First-principles data

crystal	space group	system	theory	remark	result	experimental value
monoclinic O₆V₂Zn	C2	-3% axial strain in the [100] direction	hybrid DFT (HSE06)	-	calculated smallest direct gap 4.019 eV	unstrained O6V2Zn (C2/m): smallest direct gap = 2.6 eV (powder, diffuse reflectance)
orthorhombic Ag₃BrI₂	Imm2	-	DFT (PBEsol)	doubtful	average electronic part of the relative permittivity 5.484; long-wavelength refractive index n_∞ averaged over polarisation directions 2.342	-